Computed values

DFT (PBEsol) predicts that a neutral Ge vacancy in La8Ge3Se5 (space group R-3m) (32-atom cell, from the pure elements) has a formation energy of 2.4 eV.
r2SCAN+rVV10 gives aluminum substituting for silicon (Al$_\text{Si}$) in In$_2$Na$_2$S$_6$Si (space group #9) (site fraction 1/4) a total spin moment m$_s$ of the cell of 1 μ_B and a largest on-site spin moment of 0.339 μ_B.
r2SCAN meta-GGA predicts that Ba$_3$Ca$_4$PbTe$_8$ (space group #139) has a formation energy per atom of -1.7 eV per atom.
rVV10 gives an atomically thin sheet of molybdenum(IV) telluride (space group #187) (1-layer) an E$_{vac}$ − E$_{CBM}$ of 4.0 eV. Experiment gives MoTe2 (P63/mmc) an electron affinity of 4.14 eV (film, 5.6 nm, UPS valence edge combined with the Tauc gap).
OFR2 predicts that CaRuCoAs2 (space group I-4m2) (remark: doubtful: it includes the strain energy of another functional's geometry) has a formation energy per atom of -0.6 eV per atom.
HSE06 hybrid DFT gives the (110) surface of NiCuAl2 (space group Fm-3m) (8.2 Å film) a work function φ of 4.8 eV.
DFT (PBEsol) predicts that PtTi$_5$Zn$_2$ (space group #12) has a cell length a of 5.384 angstrom, a b-axis length of 5.391 angstrom and a length of lattice vector c of 8.811 angstrom.
PBEsol+DMFT gives Co substituting for Mg (6-fold site) in Mg2SiO4 (space group Cmc21) (5% Co) a highest long-lived on-site d-electron moment in the paramagnetic (PM) phase of 2.857 μ_B and a maximum equal-time d-shell moment of 2.883 μ_B.
r2SCAN meta-GGA gives AsCsPS$_7$V (space group #1) a largest on-site spin moment of 1.834 μ_B and an enthalpy of mixing ΔH$_{mix}$ from the C2 end members CsVP$_2$S$_7$ and CsVAs$_2$S$_7$ of -1.366 meV atom⁻¹.
HSE06 hybrid DFT predicts that neutral scandium on the platinum site (Sc$_\text{Pt}$) in AgCuPt$_2$Sc$_4$ (space group #166) (cell size N$_{atoms}$ = 32) has an average DOS within approximately ±0.4 eV of the Fermi level of 0.525 states/eV per atom.
HSE06 hybrid DFT gives FrLuS2 (space group P63/mmc) a volume per atom of 29 Å³ per atom.
HSE06 hybrid DFT predicts that antimony substituting for aluminum (Sb$_\text{Al}$) in B2 nickel monoaluminide (site fraction 1/16) has an average DOS within approximately ±0.4 eV of the Fermi level of 0.288 states/eV per atom.
r2SCAN+rVV10 gives lithium substituting for molybdenum (Li$_\text{Mo}$) in CGaMo$_2$ MAX phase (space group #194) (site fraction 1/16) an average DOS within approximately ±0.4 eV of the Fermi level of 0.499 states/eV per atom.
DFT (PBEsol) gives Al$_4$N$_3$P (space group #156) a lowest optical phonon frequency at Γ (imaginary shown as negative) of 97.85 1/cm.
DFT (PBEsol) gives AlAuTa$_2$ (space group #123) a θ$_D$ from elastic constants of 302.1 K.
vdW-DF-cx predicts that an atomically thin sheet of cobalt trichloride has an E$_{vac}$ − E$_{CBM}$ of 5.3 eV.
HSE06 hybrid DFT gives the (010) surface plane of GeNi$_3$Pd$_2$Si$_3$ (space group #38) (d$_{slab}$ = 10.7 Å) a work function φ of 4.8 eV.
DFT (PBEsol) predicts that V6Ga2CN (space group C2/m) has a formation energy per atom of -0.6 eV per atom.
DFT (PBEsol) gives a neutral Hf vacancy in a sheet of HfZrNbS6 (36-atom cell, from the pure elements) a formation energy of 5.4 eV.
DD-RSH-CAM gives BaO$_8$S$_2$Sr (space group #164) a computed largest gap near E$_F$ of 9.949 eV and a computed E$_{LUMO}$ − E$_{HOMO}$ of 9.949 eV.
r2SCAN meta-GGA predicts that the (0001) surface plane of D019 Co$_3$Pt (space group #194) (d$_{slab}$ = 6.1 Å) has a surface energy σ of 2.0 J m-2.
DFT (PBEsol) predicts that AgAlTe2 (space group P-4m2) has a K$_0$ of 50 GPa.
r2SCAN meta-GGA predicts that scandium substituting for tungsten (Sc$_\text{W}$) in a sheet of tungsten(IV) selenide (doped with 14.3% scandium) (remark: doubtful: the moment doesn't fit the electron count, so bands are partly filled on this k-mesh) has a total spin moment m$_s$ of the cell of 0.556 μ_B and a largest on-site spin moment of 0.064 μ_B.
DFT-LDA gives Sb substituting for Se in Sn4SeTe3 (space group P2/c) (1 in 4) a computed E$_{LUMO}$ − E$_{HOMO}$ of 0.000 eV.
HSE06 hybrid DFT gives the (001) surface plane of Ba$_2$MgO$_3$ (space group #15) (d$_{slab}$ = 6.2 Å) an E$_{vac}$ − E$_{CBM}$ of 1.3 eV.
SevenNet-l3i5 (machine-learned potential) predicts that a neutral V vacancy (site 1 of 2) in TiV5Sb2 (space group P-4m2) (32-atom cell, from the pure elements) has a formation energy of 1.2 eV.
WC predicts that MoNb$_{14}$Rh (space group #123) has an average DOS within approximately ±0.4 eV of the Fermi level of 1.062 states/eV per atom.
DFT-LDA predicts that the (010) surface plane of As$_4$Ca$_5$P$_4$ (space group #12) (d$_{slab}$ = 18.1 Å) has a computed smallest direct gap of 1.097 eV.
HISS gives a (001) film of TaV5W6 (about 13 Å thick ({110} on the underlying cubic axes), with Nb for the outermost V) a computed VBM–CBM gap of 0.0 eV.
vdW-DF2 gives BiGaSb$_2$Te$_6$ (space group #8) (remark: doubtful: the average over energy may be far from the value at the Fermi level itself, and can even change the other way) an average DOS within approximately ±0.4 eV of the Fermi level of 0.357 states/eV per atom.
rev-vdW-DF2 gives the (100) surface plane of HfMo$_2$Ta$_6$ (space group #12) (d$_{slab}$ = 9.8 Å) a computed VBM–CBM gap of 0.0 eV.
r2SCAN+rVV10 predicts that silver substituting for nickel (Ag$_\text{Ni}$) in NiPt$_2$Zn (space group #123) (site fraction 1/8) has an average DOS within approximately ±0.4 eV of the Fermi level of 0.624 states/eV per atom, a degree of spin polarisation around E$_F$ of -41.91 %, a total spin moment m$_s$ of the cell of 8.97 μ_B and a largest on-site spin moment of 0.963 μ_B.